CuSbAs2 (space group I-42d)
functional: HSE06+D3
calculated Eg^dir: 0.06 eV
D_calc: 6.02 g cm⁻³
decomposition energy (negative if stable): 145 meV atom⁻¹

chalcopyrite CuGaTe2 (space group I-42d)
functional: HSE06 hybrid DFT
calculated Eg^dir: 1.33 eV
D_calc: 5.83 g cm⁻³
decomposition energy (negative if stable): -73 meV atom⁻¹
experiment: band gap = 1.23 eV (chalcopyrite), density = 5.99 g/cm³ (chalcopyrite)

KSb2Se4 (space group P-1)
functional: HSE06 hybrid DFT
calculated Eg^dir: 2.01 eV

CsHgSbSe3 (space group Cmc2_1)
functional: HSEsol
calculated Eg^dir: 1.77 eV
calculated energy gap including spin-orbit interaction: 1.38 eV
D_calc: 6.11 g cm⁻³
decomposition energy (negative if stable): 38 meV atom⁻¹
experiment: CsHgSbSe3 (Cmcm): band gap = 1.6 eV (powder, diffuse reflectance); CsHgSbSe3 (orthorhombic): band gap = 1.65 eV

Ga4SnSb2Se (space group I-42m)
functional: HSEsol
calculated Eg^dir: 0.69 eV
D_calc: 5.52 g cm⁻³
decomposition energy (negative if stable): 46 meV atom⁻¹

orthorhombic ZnSnN2 (space group Pna2_1)
functional: HSEsol
calculated Eg^dir: 1.43 eV
calculated energy gap including spin-orbit interaction: 1.43 eV
D_calc: 6.71 g cm⁻³
decomposition energy (negative if stable): -63 meV atom⁻¹

Zn2BeTe3 (space group Cc)
functional: HSE06 hybrid DFT
calculated Eg^dir: 2.89 eV
calculated energy gap including spin-orbit interaction: 2.51 eV

CuMg2InS4 (space group I-42m)
functional: HSE06 hybrid DFT
calculated Eg^dir: 2.44 eV
calculated energy gap including spin-orbit interaction: 2.43 eV

CdGaAsS (space group R3m)
functional: HSE06 hybrid DFT
calculated Eg^dir: 1.36 eV
D_calc: 4.99 g cm⁻³

ordered Mg0.5Zn0.5Te (space group P-4m2)
functional: HSE06 hybrid DFT
calculated Eg^dir: 2.47 eV
calculated energy gap including spin-orbit interaction: 2.17 eV
D_calc: 4.57 g cm⁻³
decomposition energy (negative if stable): 16 meV atom⁻¹

Li2ZnSiS4 (space group Pna2_1)
functional: HSE06 hybrid DFT
calculated Eg^dir: 4.70 eV

Sr2Bi2O2Te3 (space group C2/m)
functional: HSE06 hybrid DFT
calculated Eg^dir: 1.64 eV

BaSrO2 (space group R-3m)
functional: HSE06 hybrid DFT
calculated Eg^dir: 4.01 eV
calculated energy gap including spin-orbit interaction: 3.95 eV
D_calc: 5.59 g cm⁻³
decomposition energy (negative if stable): 23 meV atom⁻¹

Ca2Mn3O8 (space group C2/m)
functional: HSE06 hybrid DFT
calculated Eg^dir: 3.61 eV
D_calc: 4.17 g cm⁻³
decomposition energy (negative if stable): -73 meV atom⁻¹

HfZr2N4 (space group Cmcm)
functional: HSE06 hybrid DFT
calculated Eg^dir: 0.97 eV
calculated energy gap including spin-orbit interaction: 0.72 eV

MgAs2O6 (space group P-31m)
functional: r2SCAN+U
calculated Eg^dir: 4.18 eV

AlTaO4 (space group Pbcn)
functional: HSE06 hybrid DFT
calculated Eg^dir: 5.03 eV
calculated energy gap including spin-orbit interaction: 4.97 eV

Ca3Ga2O6 (space group I4/mmm)
functional: HSE06 hybrid DFT
calculated Eg^dir: 4.17 eV

Nd2HgO4 (space group C2/m)
functional: HSE06 hybrid DFT
remark: 4f levels left out
calculated Eg^dir: 3.85 eV

CsTmHgS3 (space group Cmcm)
functional: HSE06 hybrid DFT
remark: 4f levels left out
calculated Eg^dir: 3.06 eV
calculated energy gap including spin-orbit interaction: 3.04 eV

LaGaSe2 (space group R-3m)
functional: HSE06 hybrid DFT
calculated Eg^dir: 2.12 eV
calculated energy gap including spin-orbit interaction: 1.39 eV

Ba6Al2O8(O2) (space group I4/m)
functional: HSE06 hybrid DFT
calculated Eg^dir: 4.01 eV

Tl2Sn2S5 (space group C2/c)
functional: HSE06 hybrid DFT
calculated Eg^dir: 2.20 eV
calculated energy gap including spin-orbit interaction: 2.10 eV
experiment: band gap = 1.17 eV

zinc-blende CdTe (space group F-43m)
functional: HSE06 hybrid DFT
calculated Eg^dir: 1.57 eV
experiment: band gap = 1.44 eV (cubic, direct)